Calculated properties

(010)-oriented IrWO₄ surface (Cmmm), 10.1 Å thick film / WC / electron work function: 5.01 eV
ordered Ga₀.₂Al₀.₈P (Imm2) / PBEsol+D3(BJ) (remark: doubtful) / effective mass of electrons: 0.32 m_e
B2 TlMg, Sn-for-Tl substitution (Sn_Tl), 6.25% Sn-doped / GGA-PBEsol / DOS near EF (about ±0.4 eV): 0.372 states/eV per atom
Al5PAs4 (R3m), neutral P-on-As antisite (site 3 of 4), 40-atom cell, from the pure elements / PET-OMat-S (machine-learned potential) / formation energy E_f: -0.27 eV
Sc2Ge2Te5 (P-3m1) / rev-vdW-DF2 / unit cell dimension a: 4.167 Å / c lattice constant: 17.08 Å
ordered Mg₀.₂₅Zn₀.₇₅O (Cm), with -2.4% equibiaxial strain applied parallel to (11-20) / HSE06@PBE / theoretical maximum gap around the Fermi energy: 3.025 eV / theoretical energy of the lowest unoccupied state relative to the highest occupied state: 3.025 eV [lab value: Mg0.25Zn0.75O (alloy, P63mc): band gap = 3.83 eV (film, optical absorption)]
Sb₂S₃ (R-3m), isolated sheet, 2-layer / r²SCAN+D4 / VBM depth below vacuum: 5.82 eV
Sn₂TiGeO₈ (P-1) / GGA-PBEsol / alloy formation enthalpy from the C2/m parent compounds Sn₃GeO₈ and Ti₃GeO₈: 12.21 meV/atom
Al₂GaIn₂P₅ (Cm), neutral interstitial Al (Alᵢ), cell size N_atoms = 30 / r²SCAN (remark: doubtful) / cell spin magnetic moment: 0.248 μB / maximum atom-resolved spin moment: 0.013 μB
zinc-blende InP (F-43m), (110) surface, 6.2 Å film / GGA-PBE / VBM depth below vacuum: 5.20 eV [lab value: ionisation energy = 5.69 eV (zincblende, (110) face, 300 K, photoemission)]
Ba2HfZrO6 (P4/mmm) / GGA-PBE / VRH shear modulus G: 97.27 GPa / Young's modulus (Voigt–Reuss–Hill average): 241.1 GPa / elastic stiffness c11: 280.5 GPa / elastic stiffness c12: 101.5 GPa / elastic stiffness c13: 80.62 GPa / elastic stiffness c33: 301.6 GPa
CuAu-type In₀.₅Ga₀.₅P, Pb-for-In substitution (Pb_In), 1-in-8 replacement / r²SCAN / theoretical maximum gap around the Fermi energy: 0.816 eV / theoretical energy of the lowest unoccupied state relative to the highest occupied state: 0.000 eV [lab value: undoped In0.5Ga0.5P (alloy, F-43m): band gap = 1.9 eV (298 K, direct, disordered, lattice-matched to GaAs, spectroscopic ellipsometry)]